DFT results

r2SCAN meta-GGA run on 211 MAX phase Ta2AlC finished: G = 129 GPa, E = 321 GPa; vs experiment: shear modulus = 121 GPa (211 MAX phase), Young's modulus = 292 GPa (polycrystal, experiment)